crystal & space group & case & theory & remark & result & lab value \\
\hline
CdSe (cadmium selenide) & No. 136 & +3.6% shear strain between [110] and [001] & HSE06 & - & theoretical bandgap energy 1.59 eV & unstrained CdSe (P63mc): band gap = 1.7 eV (bulk) \\
NaMg2GaO4 & I-42m & - & HSE06 & - & effective mass of electrons 0.36 m0 & - \\
ZrSe2 & R-3m & -1.5% biaxial strain in the (0001) plane & rev-vdW-DF2 & - & volume per atom 25.5 Å³ per atom & - \\
Pb$_{4}$S$_{2}$SeTe & No. 12 & - & HSE06 & - & theoretical smallest direct gap 0.955 eV & - \\
SrMgS$_{2}$O$_{8}$ & No. 148 & +1.5% biaxial strain in the (0001) plane & HISS & - & volume per atom 12.0 Å³ per atom & - \\
MnGa$_{4}$ intermetallic & No. 229 & - & rMS-RPBEl & - & DOS near E$_{F}$ (about ±0.4 eV) 0.266 states/eV per atom; maximum local spin moment 1.571 μB & ordered moment = 0.8 μB (cubic PtHg4 type, for Mn, 1.5 K, neutron powder diffraction) \\
CdI2-type SnSe$_{2}$ & - & +3% uniaxial strain along [11-20] & r2SCAN+D3(BJ) & - & lowest optical-branch frequency at the BZ center (negative for an imaginary mode) 121.6 cm^-1; isotropic average of the lattice thermal conductivity tensor at room temperature 6.028 W m-1 K-1; phonon thermal conductivity perpendicular to the c-axis at room temperature 8.341 W m-1 K-1; directionally averaged lattice thermal conductivity at room temperature without isotope scattering 6.127 W m-1 K-1 & unstrained SnSe2 (P-3m1): thermal conductivity = 0.9 W/(m K) (single crystal, along c, 300 K, laser flash), thermal conductivity = 6.9 W/(m K) (single crystal, in the basal plane, 300 K, laser flash) \\
GaAlB$_{2}$As$_{4}$ & No. 38 & - & GGA-PBEsol & - & bulk modulus K 96 GPa & - \\
4H-ZnS & - & +6.75% shear strain between [1-100] and [11-20] & r2SCAN+D3(BJ) & - & E$_{strain}$ 9.486 meV atom⁻¹; shear stress 2.335 GPa & - \\
HgSc2Se2Te2 & C2 & +1.5% biaxial strain in the (001) plane & N12 & - & volume per atom 33.5 Å³ per atom & - \\
Hf2ZnCd & P4/mmm & - & GGA-PBEsol & - & E$_{f}$ -0.11 eV/atom & - \\
V$_{2}$Pt$_{3}$Zn intermetallic & No. 123 & - & PET-OMAD-S (machine-learned potential) & without LO-TO splitting & highest phonon wavenumber at q = 0 (without LO–TO splitting) 303 cm^-1 & - \\
Ba$_{3}$Ti$_{2}$Te$_{6}$ (barium titanium telluride) & No. 139 & - & GGA-PBEsol & - & theoretical density 5.562 g/cm³; mean NN distance 2.873 Å; a-axis length 5.304 Å; unit-cell edge length c 27.03 Å; average first-shell bond length around the Te site 2.700 Å & - \\
SrPt$_{2}$In$_{2}$ intermetallic & No. 139 & - & GGA-PBEsol & without LO-TO splitting & highest phonon wavenumber at q = 0 (without LO–TO splitting) 166 cm^-1 & - \\
K$_{2}$ScCl$_{5}$ (potassium scandium chloride) & No. 123 & - & SCAN+rVV10 & - & theoretical smallest direct gap 3.753 eV & - \\
BAl$_{4}$AsSb$_{4}$ & No. 160 & - & HSE06 & without LO-TO splitting & highest phonon wavenumber at q = 0 (without LO–TO splitting) 588 cm^-1 & - \\
IrPtRh$_{2}$ intermetallic & No. 10 & - & GGA-PBEsol & - & DOS near E$_{F}$ (about ±0.4 eV) 1.369 states/eV per atom; highest zone-center phonon frequency of the computed cell 236.6 cm^-1; mixing enthalpy with respect to R-3m IrRh and R-3m PtRh 27.46 meV atom⁻¹ & - \\
K2NiF4-type Rb$_{2}$ZnF$_{4}$ & No. 139 & - & r²SCAN & - & theoretical smallest direct gap 6.410 eV & - \\
MgAl$_{2}$O$_{4}$ (magnesium aluminum oxide) & No. 63 & - & MACE-MPA-0 (machine-learned potential) & - & volume per atom 8.8 Å³ per atom & MgAl2O4 (Fd-3m): volume = 9.42 Å³/atom (diffraction) \\
ZrNb2Si2C5 & R3m & - & r2SCAN-L & - & DOS near E$_{F}$ (about ±0.2 eV) 0.385 states/eV per atom & - \\
Cu$_{2}$Al intermetallic & No. 65 & - & SG4 & - & theoretical bandgap energy 0.00 eV & - \\
TaSi & I41md & - & LDA & - & theoretical bandgap energy 0.00 eV & - \\
Hf$_{2}$InN (hafnium indium nitride) & No. 160 & - & AM05 & - & theoretical bandgap energy 0.00 eV & - \\
CaYAgZn intermetallic & No. 216 & - & GGA-PBEsol & - & electrical resistivity at 300 K 21.3 μΩ·cm & - \\